{"formula": "GaAl5N6", "sg": "Amm2", "xc": "LAK", "hole mass (harmonic mean over directions) [m_e]": 0.543}
{"formula": "Cs2Li3FeO4", "sg": "Ibam", "xc": "PBE+U", "net moment [μB/atom]": 0.5}
{"formula": "Ba3ZrTi2O9", "sg": "Amm2", "case": "(100) biaxial strain, ε = +1%", "xc": "PBE", "theoretical smallest direct gap [eV]": 3.190}
{"formula": "Sn2GeTe3", "sg": "P-3m1", "case": "(0001) biaxial strain, ε = -1%", "xc": "PBE", "theoretical band gap [eV]": 0.0}
{"formula": "ordered Ga0.5Al0.5P", "sg": "Cm", "case": "+1.2% [010] uniaxial strain", "xc": "PBEsol", "hole mass (harmonic mean over directions) [m_e]": 0.349, "energy relative to the unstrained cell [meV/atom]": 1.160, "uniaxial stress, positive in tension [GPa]": 1.525}
{"formula": "LiAuMoCl6", "sg": "R3", "xc": "rev-vdW-DF2", "net moment [μB/atom]": 0.2}
{"formula": "ReRu", "sg": "Pm-3m", "xc": "LAK", "density of states within about 0.2 eV of the Fermi level [states/eV per atom]": 1.135, "spin polarisation near the Fermi level [%]": 31.57, "largest spin moment on one atom [μB]": 1.227}
{"formula": "Ga2BAs3", "sg": "Imm2", "case": "(010) biaxial strain, ε = -2%", "xc": "HSE06@PBE", "theoretical smallest direct gap [eV]": 1.407}
{"formula": "MnFe2Co2", "sg": "Imm2", "case": "-3% strain along [100], no Poisson relaxation", "xc": "PBEsol", "remark": "doubtful", "theoretical band gap [eV]": 0.0}
{"formula": "NbW3S4Se4", "sg": "P3m1", "xc": "PBE", "remark": "doubtful: it includes the strain energy of another functional's geometry", "energy of formation [eV/atom]": -0.7}
{"formula": "ilmenite-type ZnSnO3", "xc": "PBEsol", "volume [Å³/atom]": 11}
{"formula": "wurtzite AlSb", "experimental value": "AlSb (4-coordinated, F-43m): bulk modulus = 57.3 GPa", "xc": "PW91", "bulk modulus [GPa]": 49}
{"formula": "CdMnO2", "sg": "C2/m", "case": "+1.6% strain along [100], no Poisson relaxation", "xc": "PBE+U", "largest spin moment on one atom [μB]": 4.671}
{"formula": "AuInV4Se8", "sg": "F-43m", "xc": "PBEsol", "energy of formation [eV/atom]": -0.5}
{"formula": "ordered Sr0.5Ca0.5ZrO3", "sg": "Cmmm", "xc": "r2SCAN+D3(BJ)-ATM", "hole mass (harmonic mean over directions) [m_e]": 1.279}
{"formula": "ordered Ta0.5Nb0.5O2", "sg": "P21/c", "xc": "MACE-MPA-0 (machine-learned potential)", "lowest optical phonon at the zone centre (negative if imaginary) [cm⁻¹]": -124.6}
{"formula": "ordered Cd0.5Zn0.5S", "sg": "P-4m2", "xc": "PBE", "volume [Å³/atom]": 23}
{"formula": "B2NP", "sg": "R3m", "xc": "r2SCAN", "mean electron mass [m_e]": 0.40}
{"formula": "ordered Ta0.5Nb0.5Si", "sg": "R-3m", "case": "in the TaMoSi2 lattice", "xc": "PBE", "density of states within about 0.2 eV of the Fermi level [states/eV per atom]": 0.621, "mean Fermi velocity [10⁵ m/s]": 5.089}
{"formula": "PbTiO3", "sg": "Pm-3m", "case": "in the BaTiO3 lattice", "experimental value": "unstrained PbTiO3 (tetragonal perovskite, P4mm): bulk modulus = 88 GPa (single crystal, Brillouin light scattering)", "xc": "PET-MAD-S 1.6 (machine-learned potential)", "bulk modulus [GPa]": 154}
{"formula": "TlAlTe2", "sg": "I4/mcm", "xc": "PET-OMAD-S (machine-learned potential)", "bulk modulus [GPa]": 26}
{"formula": "Mn2MgB2", "sg": "Cmmm", "xc": "LDA", "remark": "doubtful: it includes the strain energy of another functional's geometry", "energy of formation [eV/atom]": -0.3}
{"formula": "VCl3", "sg": "R-3", "case": "under an applied pressure of 4 GPa", "experimental value": "VCl3 (R-3): band gap = 2.08 eV (film, 1 layer, 4.3 K, scanning tunnelling spectroscopy)", "xc": "LDA", "theoretical band gap [eV]": 0.0}
{"formula": "KAg2PS4", "sg": "I-42m", "case": "(100) biaxial strain, ε = +2%", "xc": "GLLB-SC", "theoretical smallest direct gap [eV]": 3.144}